First-principles data

The (010) surface of RhCo (Amm2) (5.5 Å film) was studied in GGA-PBEsol, where its mean nearest-neighbour (NN) spacing equals 2.450 Å, its film thickness measured between the outermost atomic centers equals 3.737 Å and its smallest interatomic separation equals 2.375 Å.
When the (110) surface of GaP (F-43m) is measured, the ionisation energy is 5.95 eV ((110) face). The (110) surface of zinc-blende GaP (F-43m) (3.9 Å film) was studied in GGA-PBE, where its valence band maximum below the vacuum level equals 5.59 eV.
Experimentally, Ca2N (R-3m) has a work function of 3.5 eV (photoemission). Within LDA, a (11$\bar{2}$0)-oriented surface of Ca$_{2}$N (R$\bar{3}$m, No. 166) (8.9 Å thick layer) is found to have a vacuum work function of 2.52 eV.
Within HSE06@PBE, a neutral Se vacancy defect (v$_\text{Se}$) (next to 1 Bi and 2 Sb) in a sheet of BiSbSe$_{2}$Te (20 atoms per supercell) is found to have an EA of 4.37 eV.
Within PET-MAD-S 1.6 (machine-learned potential), a neutral Ru-on-Pt antisite (next to 7 Pt and 5 Ru) in Ru3Pt5 (C2/m) (24-atom cell, Ru-rich) is found to have a defect formation energy of -0.04 eV.
Neutral Pb on the Sn site (Pb$_\text{Sn}$) (next to 6 Te) in Sn$_{2}$PbSeTe$_{2}$ (P3m1, No. 156) (relative to the pure elements, supercell of 24 atoms) was studied in LAK (remark: doubtful: it includes the strain energy of another functional's geometry), where its defect formation energy equals -0.48 eV.
Within GGA-PBE, a Cr substitutional on Ti (Cr$_\text{Ti}$) (site 2 of 4) in Ti$_{6}$CN$_{5}$ (P2/m, No. 10) (substituted fraction x = 1/12) is found to have an electronic density of states near the Fermi level (within about 0.4 eV) of 0.408 states/eV per atom, a degree of spin polarisation around E$_{F}$ of 0.08 %, a total spin moment per cell of 1.532 μB and a maximum local spin moment of 1.822 μB.
A (100)-oriented surface of YSc$_{2}$InN$_{4}$ (I$\bar{4}$m2, No. 119) (11.6 Å thick layer) was studied in HSE, where its EA equals 2.22 eV.
A (11$\bar{2}$0)-oriented surface of CuGaAsBr (R3m, No. 160) (6.1 Å thick layer) was studied in PBE+D4 (remark: doubtful: it includes the strain energy of another functional's geometry), where its surface energy per unit area equals 0.52 J/m2.
Within GGA-PBEsol, LaGe2TaO8 (I-4m2) (remark: doubtful) is found to have a hole effective mass (harmonic mean over directions) of 0.833 m0.
Within PET-OMat-S (machine-learned potential), a Ga substitutional on Si (Ga$_\text{Si}$) (next to 4 Si) in Si$_{3}$C (P$\bar{4}$m2, No. 115) (+1.2% biaxial strain in the (001) plane, 1/24 doping) is found to have a substitution energy E$_{sub}$ of 0.58 eV.
In experiments on Cs2NaFeF6 (Fm-3m), the volume is 16.68 Å³/atom (diffraction). Cs$_{2}$NaFeF$_{6}$ (Fm$\bar{3}$m, No. 225) was studied in GGA-PBEsol, where its average volume per atom equals 16.5 A^3/atom.